Simulation summary

SnV3Nb3Ge (space group Pmm2) by PET-OMat-S (machine-learned potential) -> cell volume per atom 16.5 Å³ per atom
Ga5VTi (space group Pmc2_1), -1% (010) biaxial strain by DFT (r2SCAN) -> cell volume per atom 15.5 Å³ per atom
Hf2FeLiF11 (space group C2/m) by PBE+U -> cell volume per atom 14.0 Å³ per atom
MgGePBi (space group R3m), uniaxial strain ε = +0.8% along [1-100] by DFT-PBE -> cell volume per atom 26.5 Å³ per atom
AlV12Ge3 (space group Pmmm) by DFT-PBE -> cell volume per atom 13.6 Å³ per atom
InSc3N4 (space group Pm-3m) by DFT (LDA) -> cell volume per atom 11.3 Å³ per atom
CoSc3C4 (space group Immm), uniaxial strain ε = -3% along [100] by DFT-PBEsol -> cell volume per atom 10.7 Å³ per atom; vs experiment: unstrained CoSc3C4 (Immm): volume = 11.11 Å³/atom (293 K, diffraction)
Al6P5As (space group P-4m2) by DFT-PBEsol -> cell volume per atom 20.9 Å³ per atom
Hg2SeTe (space group R3m), uniaxial strain ε = -1% along [0001] by PBE+D3 -> cell volume per atom 32.3 Å³ per atom
rocksalt germanium(II) sulfide (space group Fm-3m) by LAK -> cell volume per atom 21.1 Å³ per atom; vs experiment: GeS (Pnma): volume = 20.48 Å³/atom (diffraction)
Bi2Se (space group P-3m1), -2.4% (10-10) biaxial strain by DFT-PBEsol -> cell volume per atom 30.0 Å³ per atom
AlIn2P3 (space group P3m1) by DFT-PBEsol -> cell volume per atom 23.7 Å³ per atom
Zn2CdMgS4 (space group P3m1) by MACE-MPA-0 (machine-learned potential) -> cell volume per atom 22.4 Å³ per atom
Ba4SrZr5O15 (space group Cmmm), +0.75% biaxial strain in the (001) plane by PET-MAD-S 1.6 (machine-learned potential) -> cell volume per atom 14.9 Å³ per atom
HfSiO4 (space group F-43m) by DFT-PBEsol (remark: doubtful) -> cell volume per atom 23.1 Å³ per atom; vs experiment: HfSiO4 (I41/amd): volume = 10.73 Å³/atom (diffraction)
GaB5N3Sb3 (space group C2) by PET-MAD-S 1.6+D3(BJ) (machine-learned potential) -> cell volume per atom 18.2 Å³ per atom
Al2Nb5C3 (space group R-3m) by DFT-PBEsol -> cell volume per atom 13.6 Å³ per atom
GaIn2Sc2N5 (space group R3m), uniaxial strain ε = +3% along [0001] by DFT-PBEsol -> cell volume per atom 11.6 Å³ per atom
Al5Ag2Ni (space group Pmm2), +2.4% (001) biaxial strain by MACE-MPA-0 (machine-learned potential) -> cell volume per atom 15.9 Å³ per atom
Cs2SiCl2F4 (space group I4/mmm), -1% (110) biaxial strain by DFT-PBEsol -> cell volume per atom 22.1 Å³ per atom
Pb5Se2Te3 (space group R-3m) by PET-OMat-S (machine-learned potential) -> cell volume per atom 33.2 Å³ per atom
Ni3Si5Sb (space group P3m1) by DFT-PBEsol -> cell volume per atom 14.6 Å³ per atom
Pb4SnSe5 (space group R-3m), +0.5% biaxial strain in the (0001) plane by PET-OMAD-S (machine-learned potential) -> cell volume per atom 28.1 Å³ per atom
VTaO5 (space group Pmm2) by DFT (LDA) -> cell volume per atom 11.0 Å³ per atom; vs experiment: VTaO5 (Pnma): volume = 16.19 Å³/atom (diffraction)